Au2AgZn [R-3m]
functional: BEEF-vdW
theoretical E_g: 0.0 eV

Ta3P5 [Cmcm], -1.5% biaxial strain in the (010) plane
functional: PBEsol
remark: doubtful: this method may have relaxed the cell to another structure than the given one
average volume per atom: 17 Å^3/atom

InGaPAs [P3m1], -1.6% biaxial strain in the (10-10) plane
functional: r²SCAN
average volume per atom: 24 Å^3/atom

monoclinic Nb6C5
functional: vdW-DF3-opt2
density of electronic states g(E) within roughly 0.4 eV on either side of the Fermi level: 0.358 states/eV per atom

InCu3O2 [R-3m], at 5 GPa
functional: PBEsol
ρ_0 × λ (∥ c): 96.75 10⁻¹⁶ Ω m²

Al4N3P [Pmm2]
functional: r²SCAN
theoretical E_g: 0.0 eV

CaAgAl4 [F-43m]
functional: LDA
average volume per atom: 19 Å^3/atom

NaLuO2 [P63/mmc]
functional: r²SCAN
average volume per atom: 13 Å^3/atom

InGaPSb [Pmm2], on the lattice of InGaAsSb
functional: r²SCAN
remark: without LO-TO splitting
highest optical phonon frequency at Γ: 300 1/cm

Hf2RuCu [Fm-3m]
functional: r²SCAN
unit-cell edge length a: 6.465 Å
density: 12.82 g/cc
average nearest-neighbour interatomic distance: 2.799 Å

LaNi2P2 [I4/mmm], +1% biaxial strain in the (001) plane
functional: PET-MAD-S 1.6 (machine-learned potential)
remark: doubtful: it relaxed to a cell whose proportions differ from the given one's by over 8%
average volume per atom: 16 Å^3/atom
experiment: unstrained LaNi2P2 (I4/mmm): volume = 15.47 Å³/atom (diffraction)

vacancy-ordered double perovskite cesium hexabromostannate(IV)
functional: PBEsol
remark: doubtful
average electronic part of the relative permittivity: 3.640
zero-frequency electronic refractive index (directional average): 1.908

CoSi (cobalt monosilicide) [Pnma]
functional: HSE06
remark: without LO-TO splitting
highest optical phonon frequency at Γ: 439 1/cm
experiment: CoSi (P213): highest zone-centre phonon = 420 cm⁻¹ (single crystal, infrared reflectivity)

Na3BiS4 [I-42m]
functional: mBEEF
theoretical lowest direct band-gap energy E_dir: 1.709 eV

ordered Sr0.5Ca0.5Ag2 [Cm]
functional: AM05
remark: doubtful: it includes the strain energy of another functional's geometry
energy relative to the composition-weighted average of CaAg2 and SrAg2 in their Imma forms: 6.698 meV atom⁻¹

Mg3BN3 (magnesium boronitride) [P63/mmc], +3% uniaxial strain along [1-100]
functional: r²SCAN
theoretical E_g: 1.6 eV

TaWAs2 [Imm2]
functional: PBEsol
bulk modulus B: 207 GPa

Al4S2TeSe3 [P1]
functional: r²SCAN
average volume per atom: 26 Å^3/atom

MgLaNi2P2 [P-3m1]
functional: vdW-DF-C09
formation energy from the elements: -0.9 eV atom⁻¹

BaSrCaB2O6 [Cm]
functional: PBEsol
lowest zone-center optical phonon frequency (negative if imaginary): 86.92 1/cm
average electronic part of the relative permittivity: 3.392
zero-frequency electronic refractive index (directional average): 1.842

Ru5Al2 [R-3m]
functional: SevenNet-0 (machine-learned potential)
remark: without LO-TO splitting
highest optical phonon frequency at Γ: 321 1/cm

MoW3 [P2/m]
functional: PBEsol
λ_ep: 0.304
electron mean free path at 300 K: 16.03 nm

AuHg2AlS4 [I-42m]
functional: PBEsol
formation energy from the elements: -0.4 eV atom⁻¹

La2FeAlO6 [I4/m], +3% biaxial strain in the (001) plane
functional: HISS
remark: not the ground state
average volume per atom: 12 Å^3/atom

Na2AsH [I4mm]
functional: PBEsol
remark: doubtful
static relative permittivity: 9

MgCuInS3 [Cm]
functional: PBEsol
Θ_D (elastic): 290.5 K

GaVO4 [C2/m]
functional: G0W0+BSE
E_b^exc of the direct-exciton ground state: 1.036 eV
first bright exciton energy E_X: 3.752 eV
refractive index at 589 nm including excitonic effects: 2.244

HfPd2O6 [P-31m]
functional: PBE0
theoretical lowest direct band-gap energy E_dir: 3.458 eV

Rb4Pd2Se3S [Cm]
functional: r²SCAN
average bond length from S to its 2 closest atoms: 2.402 Å
average bond length from Se to its 2 closest atoms: 2.502 Å

Ti3C2Ge [P63/mmc], -1.6% biaxial strain in the (0001) plane
functional: HSE06
density of electronic states g(E) within roughly 0.4 eV on either side of the Fermi level: 0.255 states/eV per atom

WMo2Al [P42/mmc]
functional: r²SCAN-L
formation energy from the elements: -0.2 eV atom⁻¹

ordered WTe0.25Se1.75 [Cm]
functional: r²SCAN+rVV10
formation energy from the elements: -0.5 eV atom⁻¹